Experimentally, InAs (F-43m) has a volume of 27.79 Å³/atom (diffraction). Within PBEsol, wurtzite InAs is found to have an average volume per atom of 28.2 Å³ per atom.